Calculated properties

compound	space group	system	functional	remark	atomic volume [Å³/atom]	experiment
Sr2ZrIrO6	C2/m	at 4 GPa	DFT-r2SCAN	-	12.8	-
Y2O2Te	I4/mmm	-1% biaxial strain in the (110) plane	DFT-PBEsol	-	18.3	-
C6H6Se6	P21/c	-	r²SCAN+D3(BJ)	-	15.2	-
Ta2Fe3Ni	R-3m	parallel spin configuration	DFT (LDA)	-	12.1	-
chalcopyrite CdGeP2	I-42d	-	r²SCAN-L	-	22.7	volume 22.15 Å³/atom (diffraction)
LiNbO3-type ZnSnO3	R3c	+3.6% uniaxial strain along [1-100]	DFT-r2SCAN	-	11.4	-
C4H5F3O3	P-1	-	r²SCAN+D3(BJ)	doubtful: two programs disagree under rVV10	9.6	volume 9.98 Å³/atom (100 K, diffraction)
Ta3Ir2PdGaAlIn	Pm	-0.75% uniaxial strain along [001]	PET-OMat-S (machine-learned potential)	-	16.4	-
BaMgCu2P2	P-3m1	-3% biaxial strain in the (10-10) plane	SevenNet-0 (machine-learned potential)	-	18.7	-
PdAuAgSn2	P3m1	-	DFT-PBEsol	-	20.1	-
Pd6Ag2B	Fm-3m	-	MACE-MPA-0 (machine-learned potential)	-	15.2	-
C3H20N4S10	Fmm2	external pressure of 1 GPa	rVV10	-	12.8	-
SrHfN2O8	P-3	-	DFT-PBEsol	-	11.4	-
ordered Ga0.625Al0.375Se0.875S0.125	P3m1	external pressure of 0.5 GPa	MACE-MPA-0+D3(BJ) (machine-learned potential)	-	24.1	-
YGeTeO6	P312	-	DFT-PBEsol	-	12.5	-
Ni9Al2Si	P4/mmm	at 4.5 GPa	MACE-MPA-0 (machine-learned potential)	-	10.8	-
NbRu2Li	Fm-3m	-	DFT-PBEsol	-	13.8	-
WOBr2I2	P1	-	r²SCAN+rVV10	-	29.0	-
U2NiZnSn2	P-6m2	+2% biaxial strain in the (0001) plane	DFT-PBEsol	-	19.5	-
CrRuFeAl	F-43m	-	MACE-MPA-0 (machine-learned potential)	-	12.8	-
GeH3BrClF	Pnma	-	PET-MAD-S 1.6+D3(BJ) (machine-learned potential)	-	20.3	-
Ti2CoPd2Si4	P-3m1	-0.8% uniaxial strain parallel to [11-20]	DFT-r2SCAN	-	15.4	-
C15 CaNi2	-	-	HSEsol	-	14.6	-
CuGaTeS	Cc	+2% biaxial strain in the (001) plane	DFT-HSE06	-	23.3	-